Compound	Symmetry	Case	Theory	Result	measured
Bi3S3O2	I4/mmm	P = 4 GPa	rev-vdW-DF2	volume 19.8 Å³ per atom	Bi3S3O2 (I4/mmm) at ambient pressure: volume 20.31 Å³/atom (diffraction)
C4Cl3CoO4Pb	R3	-	mBJ	computed band gap 2.60 eV	-